GaLuO3 (R32, no. 155) / MACE-MPA-0+D3(BJ) (machine-learned potential) / min. optical phonon freq. at Γ (imag. as negative) 123.7 cm-1
Al5CoNi3Ru (Amm2, no. 38), under uniaxial strain of +3% in the [010] direction / PBEsol / near-Fermi-level density of states (DOS, window half-width ≈ 0.2 eV) 0.511 states/eV per atom / spin polarization near the Fermi level -5.13 % / highest spin moment of any atom 0.456 μB
CdErHgY (F-43m, no. 216) / PET-OMat-S (machine-learned potential) / longitudinal sound speed in the polycrystalline material 3.183 km s⁻¹ / v_t (polycrystal) 1.657 km s⁻¹ / elastic Debye temperature θ_D 187.0 K
In2Al5P2Sb5 (Cm) / PBEsol / ΔH_f -0.16 eV per atom
Ba2O6SnZr (P4/mmm, no. 123), lattice parameters set to Ba2TiSnO6 values / vdW-DF2 / theoretical bandgap 2.97 eV [experiment: unstrained BaZr0.5Sn0.5O3 (alloy, Pm-3m): band gap 4.2 eV (UV-vis diffuse reflectance at room temperature)]
Ba4O5Pb (I4/mmm, no. 139) / PBEsol / atomic volume 20.3 Å³/atom
CaCdCl4, sheet, +1.5% uniaxial strain in its plane, at right angles to a shortest lattice vector / PET-OMat-S (machine-learned potential) / min. optical phonon freq. at Γ (imag. as negative) 53.13 cm-1
CHfSiSn (P3m1, no. 156) / LDA / near-Fermi-level density of states (DOS, window half-width ≈ 0.2 eV) 0.434 states/eV per atom
HgSb (Pbca, no. 61) / LDA / theoretical bandgap 0.00 eV
CoHf2Ni3Si4 (C222, no. 21), -2.25% biaxial strain parallel to (100), zero out-of-plane strain / PBE / near-Fermi-level density of states (DOS, window half-width ≈ 0.2 eV) 0.522 states/eV per atom / spin polarization near the Fermi level 0.56 % / highest spin moment of any atom 0.507 μB / E_strained − E_unstrained 19.90 meV/atom / direction-averaged in-plane stress σ_ip (positive for tension) -10.79 GPa
Ge2HfO8Zr (I-4, no. 82), (001) in-plane biaxial strain of +2% / HSE06@PBE / theoretical min. direct gap 5.663 eV
Cu2SnS3 (Cc), -1.6% uniaxial strain along [010] / LDA / E_strained − E_unstrained 1.347 meV/atom / longitudinal stress in uniaxial tension (+) or compression (−) -1.405 GPa
GeNi2Pt2Si3 (Pm, no. 6), under uniaxial strain of -1% in the [100] direction / PBEsol / length of lattice vector a 5.340 Å / cell parameter along the b axis 3.481 Å / lattice parameter c 5.843 Å / crystal density 10.16 g/cm^3 / avg. NN distance r_NN 2.342 Å / d_min(Pt–first shell) 2.372 Å
IrPtSi (Pm, no. 6) / PBEsol / atomic volume 14.3 Å³/atom
Cu2O (Pn-3m, no. 224) / PET-OMAD-S+D3(BJ) (machine-learned potential) / elastic stiffness constant C11 136.9 GPa / elastic stiffness constant C12 141.6 GPa / elastic stiffness constant C44 7.60 GPa [experiment: C11 116.5 GPa (pulse-echo), C12 108.6 GPa (cuprite, 293 K), C44 10.9 GPa (cubic)]
C2NbTi (P4/mmm, no. 123), under 3 GPa pressure / PBE / min. optical phonon freq. at Γ (imag. as negative) 259.7 cm-1